Task: estimate the r2SCAN+rVV10 result for Mg<sub>4</sub>LaZn [P4/mmm, no. 123].
Answer: atomic volume 23 Å³/atom

Task: estimate the r2SCAN+SOC result for CsRb<sub>2</sub>Au<sub>3</sub>Br<sub>6</sub> [C2/m, no. 12].
Answer: atomic volume 52 Å³/atom

Q: What does Stillinger-Weber (force field) give for HgZnSSe [P3m1, no. 156] (under biaxial strain of +3% in the (0001) plane)?
A: The atomic volume is 25 Å³/atom.

Task: estimate the CHGNet 0.3.0 (machine-learned potential) result for AlB3N4 [P-4m2] (+2.4% biaxial strain in the (001) plane).
Answer: atomic volume 7 Å³/atom

Task: estimate the PET-OMAD-S+D3(BJ) (machine-learned potential) result for In<sub>3</sub>Ga<sub>3</sub>P<sub>5</sub>Bi [Cm, no. 8].
Answer: atomic volume 24 Å³/atom

Q: What does r²SCAN give for ScAlO3 [Pm-3m]?
A: The atomic volume is 9 Å³/atom.
Experimentally, ScAlO3 (Pnma) has a volume of 9.30 Å³/atom (283 K, diffraction).

Q: What does HSE give for Ru<sub>2</sub>Si [Fm-3m, no. 225] (P = 8 GPa)?
A: The atomic volume is 14 Å³/atom.

Q: What does DFT-LDA give for Ge2AsP [I41md]?
A: The atomic volume is 18 Å³/atom.

Task: estimate the r²SCAN result for NiPd<sub>3</sub>O<sub>4</sub> [Fmmm, no. 69].
Answer: atomic volume 12 Å³/atom

Q: What does r²SCAN give for BaSrAu<sub>4</sub>Ag<sub>2</sub>Zn<sub>4</sub> [C2/m, no. 12]?
A: The atomic volume is 21 Å³/atom.

Q: What does vdW-DF give for LaOs<sub>2</sub>Al<sub>2</sub>B [P4/mmm, no. 123]?
A: The atomic volume is 18 Å³/atom.

Task: estimate the GGA-PBEsol result for alpha-ZnP2 [P43212].
Answer: atomic volume 19 Å³/atom
In experiments on it, the volume is 19.82 Å³/atom (diffraction).

Q: What does GGA-PBEsol give for ordered Ga<sub>0.5</sub>Al<sub>0.5</sub>N [P-4m2, no. 115] (P = 10 GPa)?
A: The atomic volume is 10 Å³/atom.

Q: What does GGA-PBEsol give for TaW<sub>4</sub> [R-3m, no. 166] (under biaxial strain of +1% in the (11-20) plane)?
A: The atomic volume is 16 Å³/atom.

Task: estimate the r²SCAN result for WZ InP (under biaxial strain of -1.6% in the (11-20) plane).
Answer: atomic volume 25 Å³/atom
When unstrained InP (F-43m) is measured, the volume is 25.03 Å³/atom (diffraction).

Q: What does PET-MAD-S 1.6 (machine-learned potential) give for AlBN<sub>2</sub> [R3m, no. 160]?
A: The atomic volume is 8 Å³/atom.

Q: What does GGA-PBEsol give for Sr<sub>4</sub>PtPd [C2/m, no. 12]?
A: The atomic volume is 38 Å³/atom.

Q: What does r²SCAN give for MgCuAgHfTe<sub>4</sub> [I-4, no. 82]?
A: The atomic volume is 32 Å³/atom.

Task: estimate the GGA-PBEsol result for MgH<sub>4</sub>O<sub>2</sub>Cl<sub>2</sub> [C2/m, no. 12].
Answer: atomic volume 13 Å³/atom
Experimentally, it has a volume of 12.65 Å³/atom (298 K, diffraction).

Task: estimate the r²SCAN result for YInSe<sub>2</sub> [R3m, no. 160].
Answer: atomic volume 29 Å³/atom

Task: estimate the Stillinger-Weber (force field) result for ordered ZnS<sub>0.6</sub>Te<sub>0.4</sub> [C2, no. 5].
Answer: atomic volume 23 Å³/atom

Task: estimate the r2SCAN+D3(BJ)-ATM result for MgCdZn2Se2S2 [C2].
Answer: atomic volume 23 Å³/atom

Q: What does SevenNet-l3i5 (machine-learned potential) give for TaNb2Mo3 [P2/m]?
A: The atomic volume is 17 Å³/atom.

Q: What does PET-MAD-S 1.6 (machine-learned potential) give for Ti4MoAl [P4/mmm]?
A: The atomic volume is 17 Å³/atom.

Task: estimate the vdW-DF-cx result for HBr phase III (P = 1 GPa).
Answer: atomic volume 19 Å³/atom
In the lab, HBr (Cmc21) at ambient pressure shows a volume of 23.36 Å³/atom (diffraction).

Task: estimate the PET-OMAD-S (machine-learned potential) result for In<sub>3</sub>AlP<sub>3</sub>Bi [R3m, no. 160].
Answer: atomic volume 27 Å³/atom

Task: estimate the MACE-MPA-0 (machine-learned potential) result for Mg<sub>2</sub>Zr<sub>2</sub>Al [I4/mmm, no. 139].
Answer: atomic volume 21 Å³/atom

Task: estimate the PET-MAD-S 1.6 (machine-learned potential) result for Tl<sub>2</sub>ZrF<sub>6</sub> [P-3m1, no. 164].
Answer: atomic volume 17 Å³/atom

Q: What does r2SCAN+SOC give for Ti<sub>3</sub>CuAl<sub>2</sub> [P4/mmm, no. 123]?
A: The atomic volume is 15 Å³/atom.

Task: estimate the GGA-PBEsol result for Al<sub>3</sub>InP<sub>3</sub>Sb [Pmm2, no. 25].
Answer: atomic volume 24 Å³/atom

Q: What does PET-OMat-S (machine-learned potential) give for Zr<sub>2</sub>ZnAl<sub>3</sub> [R-3m, no. 166]?
A: The atomic volume is 17 Å³/atom.

Q: What does vdW-DF-C09 give for HfTi<sub>2</sub>Se<sub>6</sub> [P-31m, no. 162]?
A: The atomic volume is 22 Å³/atom.